Computed values

Formula  Symmetry  System  Theory  Remark  Result  experiment
rocksalt manganous oxide  #225  -  SCAN  -  theoretical Eg 1.67 eV  band gap = 3.6 eV (298 K)
wurtzite AlN  P63mc  on the r2SCAN+rVV10 structure  r2SCAN meta-GGA  -  ion-clamped dielectric constant 4.20  electronic permittivity = 4.6
wolframite-type magnesium molybdate  #13  geometry optimized at the r²SCAN+rVV10 level  r2SCAN meta-GGA  of the electrons alone, at long wavelengths  refractive index 2.12; birefringence 0.261  MgMoO4 (C2/m): refractive index = 1.83 (powder, at 589 nm, middle principal value, grain immersion in white light)
cubic trisilver phosphate  -  -  SCAN  -  length of lattice vector a 6.001 Å  a = 6.01 Å (H2_1, diffraction)
cubic aluminum monophosphide  -  -  PET-OMAD, harmonic, on a structure that the potential relaxed and DFT didn't  without LO-TO splitting  top zone-centre optical mode 431 cm^-1  zone-centre TO phonon = 54.6 meV (300 K)
Ba2YGaTe5  #36  -  r²SCAN, corrected for spin-orbit coupling  -  heat of formation -1.55 eV/atom  -
C15 HfMo2  -  -  AM05  -  length of lattice vector a 7.482 Å  a = 7.555 Å (diffraction)
IrO2  P42/mnm  -  BLYP  -  length of lattice vector a 4.590 Å; cell length c 3.214 Å  a = 4.49, c = 3.14 Å (rutile)
olivine lithium iron(II) phosphate  -  -  B3LYP  -  length of lattice vector a 10.447 Å; lattice parameter b 6.037 Å; cell length c 4.725 Å  a = 10.343, b = 6.018, c = 4.701 Å (olivine (triphylite), 300 K, Pnma setting, powder XRD, on the paper's own axes)
beryllium aluminium oxide  #62  -  optB88-vdW  -  isotropic shear modulus 152 GPa; isotropic modulus of elasticity E 372 GPa; isotropic Poisson's ratio 0.220; c11 416 GPa; c12 118 GPa; c13 103 GPa  shear modulus = 160 GPa (chrysoberyl, single crystal, 298 K, isotropic average), Young's modulus = 446 GPa, Poisson's ratio = 0.3
KV4O10  #63  -  vdW-DF-cx  -  spin contribution to the V magnetic moment 0.00 μB  -
1:2 ordered perovskite barium magnesium tantalum oxide  -  -  revPBE+D3  -  heat of formation -3.02 eV/atom  -
α-dibismuth trimolybdenum dodecaoxide  -  -  optB86b-vdW  -  volume per atom 14.0 Å³ per atom  volume = 13.99 Å³/atom (diffraction)
calomel (mercury monochloride)  -  -  AM05  -  volume per atom 29.9 Å³ per atom  volume = 27.35 Å³/atom (diffraction)
rock-salt AgCl  Fm-3m  -  HSE06+D3  -  theoretical Eg^dir 4.64 eV  smallest direct gap = 5.1 eV (roughly, at an unstated temperature, from the absorption edge)
ReCl3  R-3m  -  BLYP  it relaxed far from the starting structure  theoretical Eg^dir 1.16 eV  -
1T-VSe2  P-3m1  -  DFT (PBEsol)  -  theoretical Eg 0.00 eV  -
alpha-manganese(II) molybdate  -  -  vdW-DF3-opt2  -  spin contribution to the Mn magnetic moment 3.88 μB  -
palladium thiophosphate  #164  geometry optimized at the r²SCAN+rVV10 level  HISS  -  theoretical Eg^dir 3.40 eV  -
dithorium trisulfide  #62  -  PBE0  -  theoretical Eg^dir 0.51 eV  -
Pd3Si  #62  -  BLYP  -  length of lattice vector a 5.969 Å; lattice parameter b 7.742 Å; cell length c 5.470 Å  a = 5.735, b = 7.555, c = 5.26 Å (diffraction, on the paper's own axes)
chalcopyrite magnesium silicon diphosphide  #122  -  optB88-vdW  -  heat of formation -0.49 eV/atom  -
orthorhombic lanthanum gallium oxide  -  -  revPBE+D3  -  K0 160 GPa  bulk modulus = 165 GPa (second-order Birch-Murnaghan fit to published V-P data)
spinel FeCr2S4  Fd-3m  -  r²SCAN0  -  net magnetic moment μ 0.29 Bohr magnetons per atom  saturation moment per atom = 0.214 μB (spinel)
cerium monosilicide  #62  -  PET-OMATPES (a learned potential that was trained on r²SCAN), at its own relaxed structure and not DFT's  -  volume per atom 24.4 Å³ per atom  volume = 24.42 Å³/atom (diffraction)
Li2TiGeO5  P4/nmm  on the r2SCAN structure  r²SCAN with independent particles and r²SCAN's gap, at 589 nm  -  refractive index 1.98; birefringence 0.0979  -
Li3N  P6/mmm  -  rVV10  -  volume per atom 11.0 Å³ per atom  volume = 11.36 Å³/atom (diffraction)
V2GeC MAX phase  -  -  revPBE  -  heat of formation -0.47 eV/atom  -
KAsSe2  #9  -  r2SCAN meta-GGA  -  length of lattice vector a 7.841 Å; lattice parameter b 10.750 Å; cell length c 12.761 Å; interaxial angle β 108.08 °  -
Ni31Si12  P321  -  revPBE+D3  -  K0 228 GPa  -
2-manganese tetraphosphide  -  -  optB88-vdW  -  heat of formation -0.38 eV/atom  -
elemental silicon  -  -  PBE+D3  -  c33 156 GPa; c44 76.2 GPa; c66 76.2 GPa  C33 = 166.1 GPa (single crystal, sample axes, axes 1 and 2 not cube axes, laser ultrasonics group velocity), C44 = 80.36 GPa